First-principles data

formula & symmetry & theory & result & experimental value \\
\hline
Ba3GdTiS6 & No. 167 & r2SCAN+rVV10 & calculated least direct gap 0.69 eV & - \\
LaAsO3 & No. 14 & HSE06 & calculated least direct gap 4.92 eV; calculated band gap with spin-orbit coupling 4.93 eV & - \\
K2PdH2F8 & No. 14 & HSE06 & calculated least direct gap 4.28 eV; calculated band gap with spin-orbit coupling 4.22 eV & - \\
Ag2CuMgF6 & No. 14 & HSE06 & calculated least direct gap 3.91 eV & - \\
TiBO3 & No. 15 & HSE06 & calculated least direct gap 2.74 eV & - \\
KYF4 & No. 144 & HSE06 & calculated least direct gap 9.19 eV; calculated band gap with spin-orbit coupling 9.15 eV & - \\
Sr4Bi2O & No. 139 & r2SCAN+rVV10 & calculated least direct gap 1.38 eV; calculated band gap with spin-orbit coupling 0.71 eV & - \\
AgInW2O8 & No. 13 & HSE06 & calculated least direct gap 3.62 eV; calculated band gap with spin-orbit coupling 3.46 eV; calculated least direct gap with spin-orbit coupling 3.54 eV & AgInW2O8 (P2/c): band gap 3.12 eV (nanostructure, UV-vis diffuse reflectance) \\
LiTlCuF6 & No. 15 & r2SCAN+U & calculated least direct gap 2.22 eV; calculated band gap with spin-orbit coupling 2.23 eV & - \\
AgRhO2 & P63/mmc & r2SCAN & calculated least direct gap 1.11 eV & - \\
Na4SrCl6 & No. 63 & r2SCAN & calculated least direct gap 5.90 eV & - \\
Sr2Al6O11 & No. 58 & HSE06 & calculated least direct gap 5.93 eV; calculated band gap with spin-orbit coupling 5.93 eV & - \\